Simulation summary

GFN1-xTB (tight binding) gives Nb substituting for W (site 1 of 3) in W2Se3S (Cm) (8.33% Nb) a calculated largest gap near EF of 1.129 eV and a calculated occupied-unoccupied gap of 0.000 eV. HSE06@PBE gives a neutral Si-on-Sn antisite (site 2 of 2) in Sn4Ge2HfSiO16 (Fmmm) (24-atom cell) a calculated largest gap near EF of 2.546 eV and a calculated occupied-unoccupied gap of 2.546 eV. GGA-PBE predicts that Sn substituting for Al (next to 1 Al and 3 Te) in a sheet of Al2TeSe (1 in 18) has a calculated largest gap near EF of 1.514 eV and a calculated occupied-unoccupied gap of 0.000 eV. GGA-PBEsol predicts that GaScAl2O6 (Imm2) has a calculated largest gap near EF of 2.648 eV and a calculated occupied-unoccupied gap of 2.648 eV. When undoped MgO (phase not stated) is measured, the band gap is 7.8 eV (bulk value, approximate). PBEsol+D3 gives the neutral point defect V_O in B4 MgO (supercell of 36 atoms) a calculated largest gap near EF of 2.074 eV and a calculated occupied-unoccupied gap of 2.074 eV. SCAN gives the point defect Pb_Li in RbLiO (P63/mmc) (1-in-8 replacement) a calculated largest gap near EF of 0.645 eV and a calculated occupied-unoccupied gap of 0.543 eV. HSE06+D3(BJ)-ATM gives Ga3Al4P7 (R3m) a calculated largest gap near EF of 2.249 eV and a calculated occupied-unoccupied gap of 2.249 eV. WC gives the point defect Si_Ga (site 3 of 3) in ordered Ga0.75Al0.25P0.5As0.5 (Pm) (+1.6% biaxial strain in the (001) plane (indexed on the ordered cell), 16.7% Si doping) a calculated largest gap near EF of 0.734 eV and a calculated occupied-unoccupied gap of 0.000 eV. SCAN predicts that the neutral point defect V_Pb (site 3 of 3) in Pb3Ti2SnO9 (Pm) (supercell of 30 atoms) has a calculated largest gap near EF of 1.723 eV and a calculated occupied-unoccupied gap of 0.620 eV. r²SCAN predicts that the point defect Al_Zn in ordered Mg0.75Zn0.25O (Pmm2) (+0.75% biaxial strain in the (010) plane ({0001} of the parent hexagonal lattice), 1 in 4 substituted) has a calculated largest gap near EF of 2.612 eV and a calculated occupied-unoccupied gap of 0.000 eV. GGA-PBE gives a Zn-on-B substitution in calcite-type gallium orthoborate (R-3c, no. 167) (1/8 substitution) a calculated largest gap near EF of 3.016 eV and a calculated occupied-unoccupied gap of 0.000 eV. r²SCAN predicts that Hf4Sn12PS31 (R3m) has a calculated largest gap near EF of 0.666 eV and a calculated occupied-unoccupied gap of 0.666 eV. B3LYP predicts that the neutral point defect C_Si (site 2 of 2) in SnSi5C6 (P31m) (supercell of 36 atoms) has a calculated largest gap near EF of 3.828 eV and a calculated occupied-unoccupied gap of 3.828 eV. As measured, MgZn2O3 (alloy, P63mc) has a band gap of 3.99 eV (film, optical transmission). PBE+U gives MgZn2O3 (P3m1) a calculated largest gap near EF of 1.537 eV and a calculated occupied-unoccupied gap of 1.537 eV. Experiment gives CsYCdSe3 (Cmcm) an optical gap of 2.54 eV (for light along the 11.1 Å axis, at an unstated temperature, by optical absorption, on a single crystal). PW91 predicts that CsYCdSe3 (Cmcm) has a calculated largest gap near EF of 2.117 eV and a calculated occupied-unoccupied gap of 2.117 eV. HSE06@PBE predicts that the neutral point defect As_Al (next to 2 As and 2 Sb) in ordered In0.5Al0.5As0.25Sb0.75 (Pmm2) (supercell of 32 atoms) has a calculated largest gap near EF of 0.793 eV and a calculated occupied-unoccupied gap of 0.793 eV. HSE06@PBE predicts that ordered Sn0.5Si0.5O2 (P-421m) has a calculated largest gap near EF of 3.590 eV and a calculated occupied-unoccupied gap of 3.590 eV. HSE06@PBE predicts that the neutral point defect V_Te (next to 3 W) in ordered W0.5Mo0.5Te2 (P-6m2) (supercell of 24 atoms) (remark: doubtful: the step to a band edge, which was taken from another method's bands, may not hold here) has a calculated largest gap near EF of 0.684 eV and a calculated occupied-unoccupied gap of 0.684 eV. PW91 gives the point defect In_Cd (7-fold site) in Cd3TeO6 (P21/c) (16.7% In doping) a calculated largest gap near EF of 0.742 eV and a calculated occupied-unoccupied gap of 0.000 eV. LAK predicts that a neutral Si vacancy (site 2 of 5) in GeSi5N8 (Pm) (28-atom cell) has a calculated largest gap near EF of 3.043 eV and a calculated occupied-unoccupied gap of 0.000 eV. DFT-LDA predicts that Ge2BiAsTe5 (P3m1) has a calculated largest gap near EF of 0.305 eV and a calculated occupied-unoccupied gap of 0.305 eV. r2SCAN+D3(BJ) gives Br substituting for S (site 2 of 2) in Mg3S2Se (P3m1) (1 in 8) a calculated largest gap near EF of 2.878 eV and a calculated occupied-unoccupied gap of 0.000 eV. HSE gives the neutral point defect H_i in Zn6S3SeTe2 (Pmm2) (supercell of 24 atoms) a calculated largest gap near EF of 1.071 eV and a calculated occupied-unoccupied gap of 0.000 eV. r2SCAN0 gives the neutral point defect Sb_In (site 3 of 3) in ordered In0.6Al0.4As0.2Sb0.8 (Cm) (supercell of 30 atoms) a calculated largest gap near EF of 1.388 eV and a calculated occupied-unoccupied gap of 1.388 eV.